Calculated properties

Q: What does MACE-MPA-0 (machine-learned potential) give for C1 Hf2 Zr1 (space group C2/m, no. 12)?
A: The volume per atom is 18.3 Å³/atom.

Q: What does DFT-r2SCAN give for LaSF (space group Pnma)?
A: The volume per atom is 22.7 Å³/atom.
In the lab, LaSF (P4/nmm) shows a volume of 18.96 Å³/atom (diffraction).